DFT results

AgCrSeTe [R3m, rhombohedral], +3% isotropic strain within the (0001) plane / hybrid DFT (HSE06) (remark: doubtful: it includes the strain energy of another functional's geometry) / energy relative to the unstrained structure -0.635 meV atom⁻¹
orthorhombic caesium lead bromide [Pnma, orthorhombic], uniaxial strain ε = +2% along [100] / DFT (r2SCAN) / longest Pb–neighbour distance in the first coordination sphere 3.235 angstrom / average transverse strain -0.622 %
YIn$_{2}$GaSb$_{4}$ (yttrium indium gallium antimonide) [Pmm2, orthorhombic] / MACE-MPA-0 (machine-learned potential) / softest optical mode frequency at q = 0 (negative if unstable) 13.57 cm^-1
Mg2SnSiO6 [R3], +2.4% uniaxial strain along [0001] / DFT-PBE (remark: without LO-TO splitting) / highest-frequency Γ mode without LO–TO splitting 663 cm^-1
K$_{5}$CsS$_{6}$ (potassium cesium sulfide) [Amm2, orthorhombic] / PET-OMAD-S (machine-learned potential) / volume per atom 31.0 Å3/atom
CoPtNi2Si4 [Pm], +1.2% biaxial strain in the (001) plane / DFT-PBEsol / density of states N(E) averaged over approximately E$_{F}$ ± 0.2 eV 0.283 states/eV per atom / energy relative to the unstrained structure 3.662 meV atom⁻¹ / direction-averaged in-plane stress σ$_{ip}$ (positive for tension) 3.760 GPa
WSSe [P-3m1, trigonal], (0001) plane strained biaxially by +2%, remaining dimensions unchanged / optB88-vdW / calculated energy band gap 0.23 eV [measured: WSSe (P3m1): optical gap 1.9 eV (film, 1 layer, 0 K, photoluminescence)]
Cu$_{2}$HgSiTe$_{4}$ [Ama2, orthorhombic] / DFT (LDA) / G$_{H}$ 23.32 GPa / polycrystalline Young's modulus (Hill) 61.85 GPa / maximum zone-centre phonon frequency ω$_{max}$ of the modelled cell 346.9 cm^-1 / energy difference ΔE with respect to the I-42m ordered configuration 26.63 meV atom⁻¹ / Hill-averaged Poisson ratio 0.326 / polycrystalline longitudinal elastic wave velocity v$_{l}$ 3.692 km/s